crystal	symmetry	system	theory	remark	top zone-centre optical mode [cm^-1]	observed
2H-niobium disulfide	P63/mmc	uniaxial [11-20] strain of +1%	rVV10	without LO-TO splitting	382	unstrained NbS2 (3-layer polytype, R3m): highest zone-centre phonon 450 cm⁻¹ (Raman spectroscopy)
BaAu2	P6/mmm	-	HSE06	without LO-TO splitting	101	-